Simulation summary

| crystal | space group | case | experimental value | theory | result |
|---|---|---|---|---|---|
| Fe6InSb | P4/mmm | +1.2% biaxial strain in the (001) plane | - | LDA | mean density of states in a window of roughly ±0.2 eV centred on EF 0.971 states/eV per atom; degree of spin polarisation around EF -71.94 %; maximum local spin moment 2.322 Bohr magnetons; magnetocrystalline anisotropy energy (MAE, easy axis positive) -0.036 meV/atom; uniaxial magnetocrystalline anisotropy constant Ku (positive for easy axis) -0.451 MJ/m³; orbital contribution to the magnetic moment of the most magnetic element 0.062 Bohr magnetons |
| Co | Fm-3m | -1% uniaxial strain along [001] | Co (cubic close-packed (fcc), nanocrystalline, Fm-3m): ordered moment = 1.8 μB (film, 21.6 nm, for Co, 300 K, SQUID magnetometry) | PBEsol+SOC | mean density of states in a window of roughly ±0.2 eV centred on EF 1.156 states/eV per atom; maximum local spin moment 1.630 Bohr magnetons; max. abs. orbital moment on a single atom 0.068 Bohr magnetons |
| SbBS | R-3m | on the lattice of SbBSe | - | r2SCAN+rVV10 | mean density of states in a window of roughly ±0.2 eV centred on EF 0.131 states/eV per atom |
| Fe3AlGe2 (iron aluminum germanide) | P6/mmm | - | - | PBEsol | mean density of states in a window of roughly ±0.2 eV centred on EF 0.557 states/eV per atom; degree of spin polarisation around EF -57.96 %; maximum local spin moment 1.463 Bohr magnetons; uniaxial magnetocrystalline anisotropy constant Ku (positive for easy axis) 0.960 MJ/m³; orbital contribution to the magnetic moment of the most magnetic element 0.051 Bohr magnetons |
| PtPd3Ge4 (platinum palladium germanide) | Pm | shear strain of +2.25% between the [100] and [010] directions | - | PBEsol | mean density of states in a window of roughly ±0.2 eV centred on EF 0.258 states/eV per atom; strain energy per atom 2.007 meV/atom; shear stress τ 1.795 GPa |
| MgLa2MoO6 (magnesium lanthanum molybdenum oxide) | R-3 | - | - | AM05 | mean density of states in a window of roughly ±0.2 eV centred on EF 0.454 states/eV per atom; degree of spin polarisation around EF 99.96 %; maximum local spin moment 1.395 Bohr magnetons |
| Mg-Ta-Cu compound MgTaCu4 | F-43m | under biaxial strain of +1.5% in the (001) plane | - | PBEsol | mean density of states in a window of roughly ±0.2 eV centred on EF 0.714 states/eV per atom; strain energy per atom 3.776 meV/atom; mean biaxial stress (tension positive) 3.030 GPa |
| Ta-Mo-Ru-Co compound TaMoRuCo5 | Pmm2 | - | - | BLYP | mean density of states in a window of roughly ±0.2 eV centred on EF 0.885 states/eV per atom |